r2SCAN run on HfSnO (P3m1) (remark: without LO-TO splitting) finished: maximum zone-center phonon frequency (no LO-TO splitting) = 410 1/cm
HSE06 run on NaLi2BiCl6 (R3) (remark: without LO-TO splitting) finished: maximum zone-center phonon frequency (no LO-TO splitting) = 273 1/cm
PBEsol run on CuSnBi (P63mc, hexagonal) (remark: without LO-TO splitting) finished: maximum zone-center phonon frequency (no LO-TO splitting) = 173 1/cm
r2SCAN run on NaBiW2O8 (I-4, tetragonal) (remark: without LO-TO splitting) finished: maximum zone-center phonon frequency (no LO-TO splitting) = 917 1/cm [experiment: NaBiW2O8 (alloy, I41/a): highest zone-centre phonon = 910 cm⁻¹ (Raman)]